Simulation summary

crystal  symmetry  system  experiment  method  remark  highest-frequency Γ mode without LO–TO splitting [cm^-1]
3R-tungsten disulfide  -  +2.25% [112̄0]/[0001] shear strain  WS2 (P63/mmc): highest zone-centre phonon 438 cm⁻¹ (at 300 K, by infrared reflectance, on a pressed pellet)  HSE06+D3  without LO-TO splitting  457
LaYRu2Co2B4  C222  +1.5% uniaxial strain along [100]  -  CHGNet 0.3.0 (machine-learned potential)  without LO-TO splitting  533
YScC  P2/m  under uniaxial strain of +1.6% in the [010] direction  -  r²SCAN  without LO-TO splitting  542
InAl₅As₆  P3m1  -  -  PBEsol  without LO-TO splitting  377
Pb₃SnSeTe₃  P4/mmm  biaxially strained by +2% in the (001) plane  -  LDA  without LO-TO splitting  125
AuZnIn₂  P6₃/mmc  -  -  PET-OMAD-S (machine-learned potential)  without LO-TO splitting  183
HfTi₂GaB  P4/mmm  -  -  AM05  without LO-TO splitting  713
ZrNi₂As₂  P3̄m1  -  -  HSE06  without LO-TO splitting  284
PNO  P3₂  -  -  r²SCAN  without LO-TO splitting  1340
InCu₂Bi  Pmmn  -  -  PBEsol  without LO-TO splitting  218
V₂WGe₂Si₄  C222  -  -  PBEsol  without LO-TO splitting  447
Fr₂ZnH₄  I4/mmm  -  -  SOGGA  without LO-TO splitting  1291
LiAgB₂S₄  I4̄  -  -  r²SCAN  without LO-TO splitting  664
Na₄CaSb₂  R3̄m  -  -  PET-OMAD-S (machine-learned potential)  without LO-TO splitting  216
WTaS₂Se₂  P6̄m2  -  -  r2SCAN+D3(BJ)  without LO-TO splitting  417
LaAu₂Pb₂  I4/mmm  -  -  MACE-MPA-0 (machine-learned potential)  doubtful: it relaxed to a cell whose proportions differ from the given one's by over 8%; without LO-TO splitting  133